Computed values

strontium niobium titanium oxide Sr<sub>2</sub>NbTiO<sub>6</sub> (P4/mmm, no. 123); LDA; a-axis length 3.931 Å; lattice constant c 7.854 Å; volumetric mass density 5.637 g/cc; mean NN distance 2.105 Å; average nearest-neighbor distance around Nb (CN = 6) 1.970 Å
Ge5Si11 (Pm), neutral Si-on-Ge antisite (site 2 of 5), 32-atom cell; PBE0@PBE; computed widest band gap in the vicinity of the Fermi level 1.468 eV; computed occupied-unoccupied gap 1.468 eV
HfSn<sub>2</sub>SSe<sub>5</sub> (Cm, no. 8), ultrathin sheet, number of layers: 2; PBE+D3(BJ); computed band gap 0.30 eV
ordered GaTe<sub>0.25</sub>Se<sub>0.75</sub> (P3m1, no. 156); r²SCAN+D3(BJ); computed widest band gap in the vicinity of the Fermi level 0.870 eV; computed occupied-unoccupied gap 0.870 eV
chromium tantalum oxide CrTaO<sub>4</sub> (Pmn2<sub>1</sub>, no. 31); PBEsol; a-axis length 3.032 Å; cell parameter along the b axis 9.925 Å; lattice constant c 4.704 Å; volumetric mass density 6.968 g/cc; mean NN distance 1.907 Å; minimum atomic pair distance r<sub>min</sub> 1.857 Å
intermetallic Na<sub>6</sub>ZnSn<sub>2</sub> (C2/m, no. 12); PBE; a-axis length 10.14 Å; cell parameter along the b axis 5.499 Å; lattice constant c 9.394 Å; volumetric mass density 2.823 g/cc; mean NN distance 3.007 Å; ∠(a, c) of the conventional cell 98.36 degrees [experiment: a = 10.077, b = 5.473, c = 9.316 Å (single crystal, 293 K, single-crystal X-ray diffraction, on the paper's own axes)]
B2 FeCo(1 1 0) surface, slab thickness = 8.0 Å; PBE; net magnetization 2.25 μB/atom
YTh3 (Pm-3m), neutral Y vacancy, 32-atom cell; r2SCAN; average outward displacement of the defect's nearest neighbors -0.075 Å; maximum atomic displacement in the host lattice 0.075 Å
Ga4TeSeS2 (No. 156), point defect Br_Te, 1 in every 4 substituted; SevenNet-0+D3(BJ) (machine-learned potential); substitutional energy -1.19 eV
4H hexagonal Ag(0001) surface, slab thickness = 7.3 Å; PBEsol; computed band gap 0.00 eV [experiment: bulk Ag (phase not stated): band gap = 0 eV (a metal, no gap)]
MnP-type PtSi, neutral H<sub>i</sub> center, supercell of 32 atoms; PBEsol; average DOS within approximately ±0.4 eV of the Fermi level 0.266 states/eV per atom
lithium bismuth chloride LiBiCl<sub>4</sub> (C2/m, no. 12), ultrathin sheet, number of layers: 2; LDA; cleaving energy 0.21 J/m2